Computed values

GGA-PBEsol predicts that Ti$_3$Ru$_3$BP$_2$ (space group P$\bar{6}$2m) has a bulk modulus B$_0$ of 243 GPa.
r²SCAN predicts that NiAs-type TiS (+3% shear, axes [11$\bar{2}$0] and [1$\bar{1}$00]) has a density of states N(E) averaged over approximately E$_F$ ± 0.2 eV of 0.583 states/eV per atom, a mean magnitude of the group velocity on the Fermi surface of 2.736 10⁵ m/s, a strain energy of 1.753 meV/atom and a tangential stress of 1.587 GPa.
SevenNet-l3i5 (machine-learned potential) gives ScTiB$_4$ (space group Immm) (remark: without LO-TO splitting) an ω$_{max}$(Γ) of 749 cm⁻¹.
GGA-PBEsol predicts that IrCu3 (space group Pmm2) has a longitudinal sound velocity v$_l$ (polycrystalline) of 4.725 km/s, a shear sound speed (polycrystalline) of 2.115 km/s and a θ$_D$^el of 308.5 K.
GGA-PBEsol predicts that Ba$_2$CaS$_3$ (space group Immm) (using the Ba$_2$SrS$_3$ cell parameters) has a lowest q = 0 optical phonon frequency ν$_{opt}$ (minus sign if imaginary) of 45.70 cm⁻¹, a direction-averaged optical dielectric constant of 4.987 and a zero-frequency electronic refractive index (directional average) of 2.233.
r2SCAN+D3(BJ) gives Na$_2$MgZrSe$_4$ (space group P2/m) (remark: doubtful: it includes the strain energy of another functional's geometry) a formation energy per atom of -1.54 eV/atom.
r2SCAN+D3(BJ) gives InTaO4 (space group I41md) a formation energy per atom of -2.59 eV/atom.
r2SCAN-L predicts that Cu$_3$AsSe$_4$ (space group P$\bar{4}$3m) has an average volume per atom of 21.8 Å³ per atom.
r2SCAN+rVV10 predicts that YZn2Ga2 (space group Fmmm) has an average volume per atom of 17.7 Å³ per atom.
GGA-PBEsol gives Mg$_2$RuGa (space group Imm2) a polycrystalline Poisson's ratio ν (Hill average) of 0.217, a longitudinal sound velocity v$_l$ (polycrystalline) of 5.403 km/s, a shear sound speed (polycrystalline) of 3.248 km/s and a θ$_D$^el of 425.9 K.
vdW-DF3-opt2 predicts that BS (space group Fmm2) has a theoretical band gap E$_g$ of 1.92 eV. As measured, BS (rhombohedral layered r-BS, R-3m) has a band gap of 3.1 eV (powder, 300 K, UV-visible absorption spectroscopy).
PET-OMAD-S (machine-learned potential) predicts that LiAg$_3$I$_4$ (space group I$\bar{4}$2m) has a Voigt–Reuss–Hill shear modulus of 5.21 GPa, an E$_{VRH}$ of 14.56 GPa, a c$_{11}$ of 27.67 GPa, a c$_{12}$ of 21.80 GPa, a c$_{13}$ of 21.68 GPa and a c$_{33}$ of 27.51 GPa.
GGA-PBEsol gives FeCoNi$_2$ (space group P4/mmm) (+2% (001) biaxial strain, out-of-plane dimension fixed) a net magnetic moment μ of 1.41 μB per atom.
r²SCAN predicts that Ga$_3$AlPAs$_3$ (space group Pmm2) (-3% equibiaxial strain in (001)) has a lowest q = 0 optical phonon frequency ν$_{opt}$ (minus sign if imaginary) of 70.68 cm⁻¹, a direction-averaged optical dielectric constant of 9.917 and a zero-frequency electronic refractive index (directional average) of 3.149.
r²SCAN predicts that In3Ga3P4Sb2 (space group P3m1) (+4.5% shear strain between [11-20] and [1-100]) has a strain energy of 6.040 meV/atom and a tangential stress of 1.504 GPa.
r²SCAN gives PtNi$_2$Ga (space group P4/mmm) a crystallographic density D$_x$ of 12.70 g/cm3, a mean distance to the closest neighbouring atom of 2.589 Å, an a of 3.661 Å, a c of 3.728 Å and a ⟨d⟩ from the Pt site to its 12 NNs of 2.605 Å.
PET-MAD-S 1.6 (machine-learned potential) predicts that BiTlF6 (space group R-3) (remark: doubtful: it relaxed to a cell whose proportions differ from the given one's by over 8%) has a formation energy per atom of -2.27 eV/atom.
HSE06 gives SrRuTeO$_6$ (space group P312) (at p = 10 GPa) an average volume per atom of 12.9 Å³ per atom.
HSE06 predicts that cubic spinel Ge$_3$N$_4$ (+3% [111] uniaxial strain, lateral dimensions fixed) has a theoretical lowest direct bandgap of 3.061 eV.
PET-MAD-S 1.6 (machine-learned potential) gives LiBaZnF6 (space group P312) (remark: without LO-TO splitting) an ω$_{max}$(Γ) of 488 cm⁻¹.
PBEsol+SOC gives Eu$_2$PdCuP$_2$ (space group P$\bar{6}$m2) a density of states N(E) averaged over approximately E$_F$ ± 0.2 eV of 2.055 states/eV per atom, a maximum local spin moment of 6.419 μB and a magnitude of the largest atomic orbital magnetic moment of 0.507 μB.
r²SCAN predicts that BaCaIrAgN (space group Imma) (-1% equibiaxial strain in (001)) has a longest Ag–neighbour distance in the first coordination sphere of 3.303 Å and a relative change in the (001) interplanar spacing of 0.954 %.
r²SCAN gives W4VRu (space group P4/mmm) an average volume per atom of 15.1 Å³ per atom.
HSE06 predicts that YTa3Al8 (space group R3m) (on the lattice of YZr3Al8) has a density of states N(E) averaged over approximately E$_F$ ± 0.4 eV of 0.421 states/eV per atom.